Formula & Symmetry & System & Method & Calculated band gap E$_g$ [eV] & lab value \\
\hline
ClK & - & - & PBE+D3(BJ) & 5.23 & band gap = 8.5 eV (NaCl type) \\
Li$_8$O$_3$Se & #221 & - & PBE+D3(BJ) & 2.78 & - \\
AsGa & - & at 8 gigapascals & HSE06@PBE & 1.86 & AsGa (zincblende, F-43m) at ambient pressure: band gap = 1.43 eV \\
Ga$_2$PSb & #115 & same cell size and shape as In$_2$PSb & GGA-PBEsol & 0.00 & - \\
rhombohedral GeTe & - & - & B3LYP & 1.13 & optical gap = 0.8 eV (crystalline, approximate absorption edge, probably Burstein-shifted above the true gap) \\
CMgN$_2$ & #166 & +2.4% (0001) biaxial strain, out-of-plane dimension fixed & r²SCAN & 4.37 & - \\
AlInN$_2$ & #160 & - & GGA-PBEsol & 0.80 & Al0.5In0.5N (alloy, wurtzite, P63mc): optical gap = 2.56 eV (film, sputtered on sapphire, degenerate n-type 10^20-10^21 cm-3, Burstein-Moss shifted) \\
half-Heusler HfNiSi & - & - & GW (G₀W₀@PBE) & 1.32 & - \\
chalcopyrite AlCuSe$_2$ & - & - & PBEsol+D3 & 1.27 & band gap = 2.67 eV (295 K) \\
AlGaInP$_3$ & #156 & ε = +2.4% along [0001], all other strain components zero & r2SCAN+D3(BJ) & 1.48 & - \\
InP & - & [001] axis strained uniaxially by +3% & HSE06 & 1.36 & unstrained InP (F-43m): band gap = 1.35 eV (300 K) \\
MgO$_2$Zn & #123 & shear strain of +1.5% between the [001] and [100] directions & r²SCAN & 2.31 & Mg0.5Zn0.5O (alloy): band gap = 4.5 eV (film) \\
Be & P63/mmc & +1.2% uniaxial strain along [0001] & PBE+D3(BJ) & 0.00 & unstrained Be (P63/mmc): band gap = 0 eV (a metal, no gap) \\
Cu$_2$ZnZr & #225 & - & GGA-PBEsol & 0.00 & - \\
RbS$_2$Y & #166 & - & GGA-PBEsol & 2.16 & RbS2Y (R-3m): optical gap = 4.04 eV (at room temperature, from photoluminescence excitation spectra, on an Eu-doped single crystal) \\
C$_2$Ca-I & #139 & - & HSE06@PBE & 2.61 & - \\